DFT results

## Cd₂Ca₃As₄ [C2/m]
GGA-PBEsol results
remark: without LO-TO splitting
ω_max(Γ): 215 cm⁻¹

## B1 AlN
PET-OMat-S (machine-learned potential) results
atomic volume: 8 A^3/atom
expt.: AlN (P63mc): volume 10.43 Å³/atom (diffraction)

## ordered HgS₀.₂₅Se₀.₂₅Te₀.₅ [I-42m]
r²SCAN results
lowest Γ-point phonon frequency excluding acoustic modes (imaginary reported as negative): 12.79 cm⁻¹

## Hg₄CaS₃Te₂ [R3m]
GGA-PBEsol results
formation energy: -0.3 eV atom⁻¹

## Pt₂PdSrO₆ [Cmmm], (100) biaxial strain, ε∥ = +4.5%, ε⊥ = 0
HSE results
remark: doubtful
calculated bandgap: 1.1 eV

## NiHfP [P-6m2], (0001) biaxial strain, ε∥ = +2.4%, ε⊥ = 0
HSE results
lowest Γ-point phonon frequency excluding acoustic modes (imaginary reported as negative): 131.7 cm⁻¹

## Hf3NbRu2Zn2 [I4mm]
HSE results
compression modulus: 164 GPa

## Ga2FeAsS3 [Cm], on the lattice of Ga2AlAsS3
r²SCAN results
mean NN distance: 2.274 Å
average distance from the Fe site to its 4 nearest neighbors: 2.332 Å

## Al₂In₃N₂As₃ [R3m]
TM results
DOS near EF (about ±0.2 eV): 0.071 states/eV per atom

## GaRbTe₂ [I4/mcm]
rVV10 results
lowest Γ-point phonon frequency excluding acoustic modes (imaginary reported as negative): 49.08 cm⁻¹

## ordered ZnS₀.₆Se₀.₂Te₀.₂ [Imm2]
r²SCAN results
formation energy: -0.8 eV atom⁻¹

## β-WP₂
mTASK results
DOS near EF (about ±0.2 eV): 0.152 states/eV per atom

## SrInAlTe2Se2 [Pnc2]
TASK results
effective mass of electrons: 0.26 m0

## InRb₃I₄ [Cmmm]
SOGGA11-X results
calculated Eg (direct): 5.218 eV

## CdSrAg₂Cl₆ [R3]
GGA-PBEsol results
remark: without LO-TO splitting
ω_max(Γ): 243 cm⁻¹

## ordered In₁.₅Ga₁.₅N₂As [P3m1]
r²SCAN results
ρ: 6.220 g/cm^3
mean NN distance: 2.126 Å
unit-cell edge length a: 3.612 Å
c-axis lattice parameter: 17.95 Å
average distance from the N site to its 4 nearest neighbors: 2.121 Å